DFT results

Within HSEsol, Rb2O8IBr (I-4m2) (at 2.5 GPa) is found to have a computed minimum direct band gap of 4.607 eV. GaAlAg2S2Te2 (C2, no. 5) was studied in GW (G₀W₀@HSE06), where its computed minimum direct band gap equals 2.141 eV. Within hybrid DFT (HSE06), SrMoS4 (I41/amd) (+1.5% biaxial strain in the (001) plane) is found to have a computed minimum direct band gap of 1.956 eV, a reciprocal of the direction-averaged inverse hole effective mass of 1.897 m₀, a strain energy of 1.207 meV atom⁻¹ and an average in-plane stress (σxx + σyy)/2 (tensile > 0) of 0.554 GPa. Within hybrid DFT (HSE06), rhombohedral AlBiO3 (uniaxial [11-20] strain of +2.4%, laterally clamped) is found to have a computed minimum direct band gap of 4.143 eV, a strain energy of 5.375 meV atom⁻¹ and a uniaxial stress σ (positive in tension) of 6.770 GPa. Within DFT (r2SCAN), BiInLi2Br6 (R-3, no. 148) is found to have a computed minimum direct band gap of 2.716 eV. RuAsSe (P21, no. 4) (+3% biaxial strain parallel to (001), zero out-of-plane strain) was studied in B3LYP, where its computed minimum direct band gap equals 2.252 eV. Within DFT (r2SCAN), C6H6Se4 (P21, no. 4) (at 0.5 GPa) is found to have a computed minimum direct band gap of 0.986 eV. GaIn5Se6 (Cm, no. 8) ((001) in-plane biaxial strain of -1%) was studied in optPBE-vdW, where its computed minimum direct band gap equals 0.647 eV. MgAsF5 (Immm, no. 71) was studied in r²SCANh, where its computed minimum direct band gap equals 4.073 eV. TiZrPb2O6 (Fm-3m, no. 225) was studied in r²SCAN+rVV10, where its computed minimum direct band gap equals 2.896 eV. HCl (Pnma, no. 62) (at 1.5 GPa) was studied in HSE06+D3, where its computed minimum direct band gap equals 7.416 eV and its reciprocal of the direction-averaged inverse hole effective mass equals 1.382 m₀. cotunnite HfO2 ((001) in-plane biaxial strain of -1.5%) was studied in hybrid DFT (HSE06), where its computed minimum direct band gap equals 4.886 eV. In the lab, unstrained HfO2 (phase not stated) shows a smallest direct gap of 5.9 eV. Within PBEsol+D3(BJ), CdPbF4 (P4/mmm, no. 123) (at 5 GPa) is found to have a computed minimum direct band gap of 3.597 eV. AgNaI6 (P-1, no. 2) ((001) in-plane biaxial strain of -0.75%) was studied in DFT (PBEsol), where its computed minimum direct band gap equals 0.417 eV. Within hybrid DFT (HSE06), Bi2Se3 (P31c, no. 159) (+2% biaxial strain parallel to (10-10), zero out-of-plane strain) is found to have a computed minimum direct band gap of 1.558 eV and a reciprocal of the direction-averaged inverse hole effective mass of 1.392 m₀. In the lab, unstrained Bi2Se3 (R-3m) shows a hole mass of 0.12 m_e. In the lab, unstrained Bi2Se3 (tetradymite, R-3m) shows a band gap of 0.27 eV (298 K). Within SOGGA, C6H8Cl2N2Ni (P2/c, no. 13) is found to have a computed minimum direct band gap of 0.685 eV. HfGeO4 (I41/amd, no. 141) was studied in DFT (PBEsol), where its computed minimum direct band gap equals 4.184 eV. SrO2 (Pa-3, no. 205) was studied in hybrid DFT (HSE06), where its computed minimum direct band gap equals 5.217 eV and its reciprocal of the direction-averaged inverse hole effective mass equals 1.624 m₀. Within r²SCANh, Sr2CaB6O12 (R-3) is found to have a computed minimum direct band gap of 6.901 eV and a median photon energy of the optical transitions of 13.14 eV. Within MS2, BaMgBiTaO6 (F-43m) is found to have a computed minimum direct band gap of 1.516 eV. Cd3SnSeTe3 (R3m, no. 160) was studied in PBE0, where its computed minimum direct band gap equals 2.445 eV. Within GW (G₀W₀@PBE), AsCl3 (R-3, no. 148) (at 4 GPa) is found to have a computed minimum direct band gap of 5.316 eV. UNa2F8 (I4/mmm, no. 139) ((001) in-plane biaxial strain of +3.6%) was studied in DD-r²SCANH, where its computed minimum direct band gap equals 8.441 eV. Within HSE12, Cs3NaPd2H4 (Amm2) is found to have a computed minimum direct band gap of 1.472 eV. Within QSGW, AgLaOSe (P4/nmm, no. 129) is found to have a computed minimum direct band gap of 2.735 eV. Ag2SiS3 (P21/c) (+1% uniaxial strain along [010]) was studied in rMS-RPBEl, where its computed minimum direct band gap equals 1.876 eV. Within r²SCAN+D3(BJ), In2O2ClBr (Pmm2, no. 25) (lattice fixed to that of Tl2O2ClBr) is found to have a computed minimum direct band gap of 2.692 eV. Cu2PbGeS2Se2 (C2) was studied in TASK, where its computed minimum direct band gap equals 1.620 eV. ZnMgS2 (Pmc21, no. 26) (uniaxial strain ∥ [010]: -2.4%) was studied in hybrid DFT (HSE06), where its computed minimum direct band gap equals 3.779 eV, its reciprocal of the direction-averaged inverse hole effective mass equals 0.656 m₀, its strain energy equals 2.908 meV atom⁻¹ and its uniaxial stress σ (positive in tension) equals -1.713 GPa. Within DD-RSH-CAM, LiNaRb4B2P4 (Cm, no. 8) (lattice fixed to that of K4NaLiB2P4) is found to have a computed minimum direct band gap of 3.318 eV and a median photon energy of the optical transitions of 6.115 eV. MgPb3Se4 (R-3m, no. 166) (uniaxial strain ∥ [1-100]: +0.75%) was studied in DFT (r2SCAN), where its computed minimum direct band gap equals 0.832 eV. TeO2 (C2/c, no. 15) was studied in HSE06+D3(BJ), where its computed minimum direct band gap equals 4.770 eV. Experiment gives TeO2 (alpha-TeO2 (paratellurite), P41212) a smallest direct gap of 3.79 eV (powder, diffuse reflectance spectroscopy).